Simulation summary

1. TiTaAlC [P63mc]: DFT (PBE) density 7.845 g cm⁻³, mean NN distance 2.318 Å, unit-cell parameter a 3.071 Å, cell parameter along the c axis 13.88 Å, avg. NN distance at the Ta site (3 neighbors) 2.182 Å
2. Pb7S2Se5 [No. 71]: DFT (PBE) density 7.761 g cm⁻³, mean NN distance 3.053 Å, unit-cell parameter a 4.352 Å, lattice constant b 6.160 Å, cell parameter along the c axis 30.48 Å, avg. NN distance at the Pb site (6 neighbors) 3.079 Å
3. B2 MnZn [No. 221], (001) in-plane biaxial strain of -1.6%: DFT (PBE) density 7.230 g cm⁻³, mean NN distance 2.620 Å, min. Zn–1NN distance 2.620 Å, distance from Zn to its farthest first-shell neighbor 2.620 Å, out-of-plane strain normal to (001) 3.371 %
4. Al5P4As [Imm2]: DFT (PBE) density 2.594 g cm⁻³, mean NN distance 2.392 Å, unit-cell parameter a 3.925 Å, lattice constant b 19.62 Å, cell parameter along the c axis 5.548 Å, avg. NN distance at the Al site (4 neighbors) 2.403 Å
5. TiVC2 [No. 123]: DFT (PBE) density 5.342 g cm⁻³, mean NN distance 2.113 Å, unit-cell parameter a 3.006 Å, cell parameter along the c axis 4.226 Å, avg. NN distance at the V site (6 neighbors) 2.121 Å
6. Hg4Te2SeS [No. 8]: DFT (PBEsol) density 7.176 g cm⁻³, mean NN distance 2.498 Å, unit-cell parameter a 12.47 Å, lattice constant b 7.134 Å, cell parameter along the c axis 6.985 Å, β (conventional cell) 119.5 degrees
7. wurtzite SiGe [No. 186]: DFT (PBE) density 3.789 g cm⁻³, mean NN distance 2.425 Å, unit-cell parameter a 3.952 Å, cell parameter along the c axis 6.526 Å, avg. NN distance at the Si site (4 neighbors) 2.429 Å
8. ScPdC2 [P4/nmm]: DFT (PBE) density 5.953 g cm⁻³, mean NN distance 1.779 Å, unit-cell parameter a 3.624 Å, cell parameter along the c axis 7.449 Å, avg. NN distance at the Pd site (8 neighbors) 2.414 Å
9. Ba2TiSnO6 [Pmm2]: DFT (PBEsol) density 6.647 g cm⁻³, mean NN distance 2.134 Å, unit-cell parameter a 4.054 Å, lattice constant b 8.068 Å, cell parameter along the c axis 4.103 Å, avg. NN distance at the Ba site (8 neighbors) 2.852 Å
10. Rb3NbO8 [I-42m]: DFT (PBEsol) density 4.004 g cm⁻³, mean NN distance 1.860 Å, unit-cell parameter a 7.058 Å, cell parameter along the c axis 7.947 Å, average distance from the Rb site to its first coordination shell 3.032 Å [measured: a = 7.061, c = 8.063 Å (single crystal, single-crystal X-ray diffraction)]
11. Zn2Cl3Br [P-6m2]: DFT (PBEsol) density 3.595 g cm⁻³, mean NN distance 2.383 Å, unit-cell parameter a 4.199 Å, cell parameter along the c axis 9.589 Å, avg. NN distance at the Zn site (5 neighbors) 2.414 Å
12. marcasite-type FeP2: DFT (PBEsol) density 5.309 g cm⁻³, mean NN distance 2.214 Å, unit-cell parameter a 4.920 Å, lattice constant b 5.581 Å, cell parameter along the c axis 2.684 Å, avg. NN distance at the P site (4 neighbors) 2.230 Å [measured: density = 5.107 g/cm³ (loellingite, 298 K), a = 4.99 Å (oP6, on the paper's own axes)]
13. GeSc2Te4 [Cmme]: DFT (PBE) density 5.463 g cm⁻³, mean NN distance 2.920 Å, unit-cell parameter a 8.306 Å, lattice constant b 11.70 Å, cell parameter along the c axis 8.423 Å
14. Ga2InAsSb2 [No. 44]: DFT (PBEsol) density 5.583 g cm⁻³, mean NN distance 2.552 Å, unit-cell parameter a 4.318 Å, lattice constant b 12.89 Å, cell parameter along the c axis 6.118 Å, avg. NN distance at the In site (4 neighbors) 2.732 Å
15. CsRbGeBrI5 [Imm2]: DFT (PBEsol) density 4.792 g cm⁻³, mean NN distance 2.961 Å, unit-cell parameter a 7.812 Å, lattice constant b 7.865 Å, cell parameter along the c axis 11.34 Å, avg. NN distance at the Ge site (6 neighbors) 2.716 Å
16. Sn2SeTe3 [P3m1]: PBE+D3(BJ) density 6.573 g cm⁻³, mean NN distance 2.970 Å, unit-cell parameter a 4.036 Å, cell parameter along the c axis 12.52 Å, avg. NN distance at the Sn site (6 neighbors) 3.035 Å
17. FeBi [No. 63]: DFT (PBE) (remark: not the ground state) density 10.65 g cm⁻³, mean NN distance 2.759 Å, unit-cell parameter a 3.953 Å, lattice constant b 7.610 Å, cell parameter along the c axis 5.488 Å, avg. NN distance at the Bi site (6 neighbors) 2.778 Å
18. Pb2SSe [No. 166]: DFT (PBE) density 7.640 g cm⁻³, mean NN distance 3.037 Å, unit-cell parameter a 4.322 Å, cell parameter along the c axis 21.18 Å, avg. NN distance at the Pb site (6 neighbors) 3.057 Å
19. PbCd4S5 [No. 12]: r2SCAN meta-GGA density 6.330 g cm⁻³, mean NN distance 2.712 Å, unit-cell parameter a 13.02 Å, lattice constant b 3.930 Å, cell parameter along the c axis 9.641 Å, β (conventional cell) 119.7 degrees
20. TaWN2 [No. 164]: DFT (PBE) density 15.44 g cm⁻³, mean NN distance 2.210 Å, unit-cell parameter a 2.887 Å, cell parameter along the c axis 5.853 Å, avg. NN distance at the W site (6 neighbors) 2.203 Å
21. TaMo2CN2 [No. 187]: DFT (PBEsol) density 11.16 g cm⁻³, mean NN distance 2.182 Å, unit-cell parameter a 2.896 Å, cell parameter along the c axis 8.460 Å, avg. NN distance at the Mo site (6 neighbors) 2.180 Å
22. GeSi3O8 [P321]: DFT (PBEsol) density 2.414 g cm⁻³, mean NN distance 1.640 Å, unit-cell parameter a 5.082 Å, cell parameter along the c axis 17.52 Å
23. Al3Cu2 [P-3m1]: DFT (PBEsol) density 4.758 g cm⁻³, mean NN distance 2.458 Å, unit-cell parameter a 4.100 Å, cell parameter along the c axis 4.988 Å, avg. NN distance at the Cu site (11 neighbors) 2.606 Å [measured: a = 4.106, c = 5.094 Å (τ3)]
24. InAl3N4 [No. 156]: DFT (PBEsol) density 4.487 g cm⁻³, mean NN distance 1.914 Å, unit-cell parameter a 3.207 Å, cell parameter along the c axis 10.46 Å, avg. NN distance at the Al site (4 neighbors) 1.924 Å